Y3AlSi6N8O6 (Cm) was studied in DFT-PBE, where its calculated lowest direct band-gap energy E_dir equals 2.933 eV.
Within DFT-PBEsol, Ca2AlTaO6 (P4/mmm) is found to have a calculated lowest direct band-gap energy E_dir of 2.333 eV.
Within DFT-PBEsol, Sr4PtO6 (R-3c, #167) ([1-100] axis strained uniaxially by -2%) is found to have a calculated lowest direct band-gap energy E_dir of 2.167 eV.
SrSc2HfO6 (P4/mmm, #123) was studied in mBJ, where its calculated lowest direct band-gap energy E_dir equals 2.881 eV.
Within DFT (LDA), InGaAl2P4 (P3m1, #156) is found to have a calculated lowest direct band-gap energy E_dir of 1.063 eV.
Within DFT-PBE, TiGeO4 (Cmmm, #65) (under 7.5 GPa) is found to have a calculated lowest direct band-gap energy E_dir of 1.363 eV.
Within DFT-PBE, Sr3Ti2HfO9 (P4/mmm, #123) is found to have a calculated lowest direct band-gap energy E_dir of 2.122 eV.
ordered In0.25Al0.75As (P-43m, #215) (under uniaxial strain of +2.25% in the [001] direction, other dimensions fixed) was studied in GW (G0W0@PBE), where its calculated lowest direct band-gap energy E_dir equals 1.650 eV.
GaAs (F-43m, #216) (lattice fixed to that of GaP) was studied in DFT-PBE, where its calculated lowest direct band-gap energy E_dir equals 1.137 eV. Experiment gives unstrained GaAs (zincblende, F-43m) a band gap of 1.42 eV (298 K).
ordered Mg0.5Zn0.5Se (R-3m, #166) ([0001] axis strained uniaxially by +2%) was studied in DFT-PBE, where its calculated lowest direct band-gap energy E_dir equals 0.584 eV.
Within DFT-PBE, ZrGeTe4 (Cmc21, #36) is found to have a calculated lowest direct band-gap energy E_dir of 0.264 eV.
Within HSEsol, cubic K2SiF6 (Fm-3m) is found to have a calculated lowest direct band-gap energy E_dir of 9.746 eV. Experiment gives K2SiF6 (Fm-3m) an optical gap of 9.6 eV (powder, 7.3 K, exciton peak in synchrotron VUV luminescence excitation spectrum).
Within GW (G0W0@PBEsol), ScAlN2 (C2/m) is found to have a calculated lowest direct band-gap energy E_dir of 3.451 eV.
Within DFT-HSE06, YCrO3 (R-3c, #167) is found to have a calculated lowest direct band-gap energy E_dir of 4.576 eV and a maximum local spin moment of 2.831 μ_B. When YCrO3 (orthorhombic perovskite, Pnma) is measured, the ordered moment is 3 μB (for Cr, neutron diffraction).
SrTiO3 (R3m, #160) was studied in DFT-HSE06, where its calculated lowest direct band-gap energy E_dir equals 4.128 eV. Experiment gives SrTiO3 (cubic perovskite, Pm-3m) a smallest direct gap of 3.75 eV.
Within GW (G0W0@PBE), Sn3S2Se4 (C2/m, #12) is found to have a calculated lowest direct band-gap energy E_dir of 1.447 eV.
Within B3LYP, GeSi3 (P-4m2) (+3% biaxial strain in the (100) plane, other dimensions held) is found to have a calculated lowest direct band-gap energy E_dir of 1.899 eV.
Within DFT-PBE, Cs2LiAlI6 (P4/mmm, #123) is found to have a calculated lowest direct band-gap energy E_dir of 0.573 eV.
Within PBE+D3(BJ), MgSnO2 (Imma, #74) is found to have a calculated lowest direct band-gap energy E_dir of 1.805 eV.
Within DFT-PBEsol, KScZr2O6 (Amm2, #38) is found to have a calculated lowest direct band-gap energy E_dir of 3.672 eV.
LiAsF6 (R-3) was studied in HSE06@PBE, where its calculated lowest direct band-gap energy E_dir equals 7.440 eV.
Within DFT-r2SCAN, NaZnP (P4/nmm) (-3% uniaxial strain along [001]) is found to have a calculated lowest direct band-gap energy E_dir of 1.134 eV.
Ga3Nb3N8 (Pm, #6) (+2% (100) biaxial strain) was studied in HSE06@PBE, where its calculated lowest direct band-gap energy E_dir equals 3.435 eV.
Within HSE06@PBE, beta-Ge3N4 (P63/m, #176) (-1.2% (0001) biaxial strain) is found to have a calculated lowest direct band-gap energy E_dir of 3.839 eV.
zinc blende AlN was studied in DFT-r2SCAN, where its calculated lowest direct band-gap energy E_dir equals 4.886 eV. Experiment gives AlN (F-43m) a smallest direct gap of 5.93 eV (film, spectroscopic ellipsometry).
matlockite (PbFCl) (P4/nmm, #129) (under 4 GPa) was studied in HSE06@PBE, where its calculated lowest direct band-gap energy E_dir equals 4.532 eV. When PbFCl (P4/nmm) at ambient pressure is measured, the band gap is 5.2 eV (single crystal, reflection spectroscopy).
Within GW (G0W0@LDA), cuprite Cu2O ([111] axis strained uniaxially by +1.5%) is found to have a calculated lowest direct band-gap energy E_dir of 1.347 eV. In the lab, unstrained Cu2O (cuprite, Pn-3m) shows a band gap of 2.06 eV.
Within DFT-HSE06, CdSnO3 (R32, #155) (-1.5% (0001) biaxial strain) is found to have a calculated lowest direct band-gap energy E_dir of 2.202 eV. Experimentally, unstrained CdSnO3 (Pnma) has a band gap of 3.0 eV (powder).
Within DFT-PBEsol, zinc-blende CuCl (F-43m) (+1.5% biaxial strain in the (110) plane, other dimensions held) is found to have a calculated lowest direct band-gap energy E_dir of 0.900 eV. Experiment gives unstrained CuCl (sphalerite, F-43m) a band gap of 3.4 eV (4.2 K, direct).
Within DFT-HSE06, Sr2CaSn3O9 (P4/mmm, #123) (under 4.5 GPa) is found to have a calculated lowest direct band-gap energy E_dir of 4.493 eV.
Within DFT-PBE, CsGaS2-mC16 (C2/c) (-1.2% biaxial strain in the (001) plane) is found to have a calculated lowest direct band-gap energy E_dir of 3.051 eV.
A 2D sheet of ordered Sn0.5Ge0.5Te was studied in PBE0@PBE, where its calculated lowest direct band-gap energy E_dir equals 1.589 eV.